Simulation summary

* B3N2P (#119), +1% biaxial strain in the (100) plane: PBEsol on HSE06 bands + spin-orbit coupling (remark: doubtful) μ_h (300 K, directional average) 96.44 cm2/V·s, 300 K hole mobility in the direction normal to the strained plane 266.0 cm2/V·s
* wurtzite indium(III) phosphide: PBEsol on HSE06 bands + spin-orbit coupling μ_h (300 K, directional average) 138.1 cm2/V·s, μ_h,c (300 K) 101.2 cm2/V·s; vs lab value: InP (F-43m): hole mobility = 150 cm²/(V s) (295 K); InP (zincblende, F-43m): hole mobility = 0.015 m²/(V s), or 150 cm²/(V s) (298 K)
* TiSi3C4 (#115), +1% biaxial strain in the (001) plane: PBEsol on HSE06 bands + spin-orbit coupling μ_h (300 K, directional average) 235.2 cm2/V·s, ⟨μ_h⟩ in the strained plane (300 K) 209.4 cm2/V·s, 300 K hole mobility in the direction normal to the strained plane 286.7 cm2/V·s